First-principles data

According to PET-MAD-S 1.6 (machine-learned potential), Ga4N3P (P-6m2, hexagonal) (remark: doubtful: it includes the strain energy of another functional's geometry) has a formation energy of 0.18 eV per atom. At the DFT (PBEsol) level, BeSO4 (I-4) (-2% uniaxial strain along [110]) shows a lattice constant c of 6.969 Å, a density of 2.494 g/cm³, a mean distance to the nearest neighbour of 1.500 Å, a shortest distance from O to its first shell of neighbours of 1.476 Å, a longest distance from O to its first shell of neighbours of 1.621 Å and a mean transverse strain of 0.164 %. Measurements on unstrained BeSO4 (I-4) find a density of 2.44 g/cm³ (298 K). Measurements on unstrained BeSO4 (tetragonal, I-4) find a = 4.493, c = 6.894 Å. According to PET-OMAD-S (machine-learned potential), cesium silver bismuth iodide (P4/mmm, tetragonal) has an elastic constant C44 of 6.20 GPa, a Poisson's ratio (Hill average) of 0.299, a longitudinal speed of sound in a polycrystal of 2.425 km/s, a transverse speed of sound in a polycrystal of 1.298 km/s and an elastic Debye temperature of 122.5 K. According to SCAN, an isolated sheet of bismuth telluride has an ionization potential of 5.52 eV. At the DFT (PBEsol) level, NaH2AlCO5 (Imma, orthorhombic) (+1% [001] uniaxial strain) shows a longest distance from Na to its first shell of neighbours of 2.449 Å and a mean transverse strain of -0.367 %. At the HSE06@PBE level, Hf2ZrGeSi2N8 (C2, monoclinic) (+2% axial strain along [010] at fixed cross-section) shows a computed band gap of 3.02 eV. At the DFT (PBE) level, La2ScFeO6 (P4/mmm) (at 6 GPa) shows a change in volume of -3.379 %. At the rigid-ion Morse (force field) level, rhombohedral BTO (R3m, rhombohedral) (-0.8% (0001) biaxial strain) (remark: doubtful) shows a volume of 12.7 Å³ per atom. When unstrained BaTiO3 (R3m) is measured, the volume is 12.83 Å³/atom (diffraction).